Simulation summary

[PET-OMAD-S (machine-learned potential)] Pb4SSe3 in P21/m: bulk modulus = 49 GPa
[PET-OMat-S (machine-learned potential)] Fe₂Ni in Cmcm, no. 63: bulk modulus = 155 GPa [lab value: Fe2Ni (alloy, Fm-3m): bulk modulus 101.6 GPa (298 K, adiabatic)]
[PET-MAD-S 1.6 (machine-learned potential)] Nb₈As₃P₅ in Pmm2, no. 25: bulk modulus = 165 GPa
[PET-MAD-S 1.6 (machine-learned potential)] La₄SbSe₂S in Fmmm, no. 69: bulk modulus = 66 GPa
[PBEsol] Ta₅Mn₄Rh in P4/mmm, no. 123: bulk modulus = 257 GPa
[PBEsol] GaAl₄P₄As in Imm2, no. 44: bulk modulus = 83 GPa
[SevenNet-l3i5 (machine-learned potential)] Hf₂ZrC₂N in Cm, no. 8: bulk modulus = 235 GPa
[PBEsol] Mo2CoNi2Si4 in Imm2: bulk modulus = 191 GPa